GePb10C (space group P3m1) was studied in r²SCAN, where its volume equals 36.2 Å³/atom.
Within WC, tetragonal W-Rh compound WRh3 (space group I4/mmm) (at 5 GPa) is found to have a density of states within about 0.2 eV of the Fermi level of 1.032 states/eV per atom and a mean Fermi velocity of 3.302 10⁵ m/s.
monoclinic Fr6H2Br3Cl (space group Cm) was studied in PET-MAD-S 1.6+D3(BJ) (machine-learned potential), where its bulk modulus equals 12 GPa.
chalcopyrite zinc germanium arsenide (-3% uniaxial strain along [100], other dimensions held) was studied in HSE06 (remark: without LO-TO splitting), where its top optical phonon equals 288 cm-1. As measured, unstrained ZnGeAs2 (I-42d) has a highest zone-centre phonon of 276 cm⁻¹ (room-temperature micro-Raman).
monoclinic Mg2Sc2MoWO8 (space group C2/m) was studied in LC-ωPBE (remark: not the ground state), where its lowest optical phonon at the zone centre (negative if imaginary) equals -130.5 cm⁻¹.
orthorhombic Zr4Ta4SiGe3 (space group Amm2) was studied in LDA (remark: doubtful: it includes the strain energy of another functional's geometry), where its energy of formation equals -0.71 eV/atom.
orthorhombic Ta-Ga compound Ta3Ga (space group Pmmn) was studied in HSE06, where its computed band gap equals 0.00 eV.
orthorhombic Sc2ZnSb (scandium zinc antimonide) (space group Amm2) (on the lattice of Y2ZnSb) was studied in HISS+SOC, where its computed band gap equals 0.00 eV.
zinc-blende aluminum nitride (+2% biaxial strain in the (001) plane, other dimensions held) was studied in SCAN, where its energy relative to the unstrained cell equals 11.95 meV/atom and its mean in-plane stress, positive in tension equals 8.978 GPa.
Within GGA-PBEsol, Rh6CuNiAl4 (space group I4/mmm) (-2.25% biaxial strain in the (100) plane, other dimensions held) (remark: without LO-TO splitting) is found to have a top optical phonon of 403 cm-1.
orthorhombic InGaB2P4 (space group Amm2) was studied in r²SCAN, where its energy of formation equals -0.12 eV/atom.
Within rSCAN, BaPd2P4 (space group I4/mmm) is found to have a density of states within about 0.2 eV of the Fermi level of 0.270 states/eV per atom.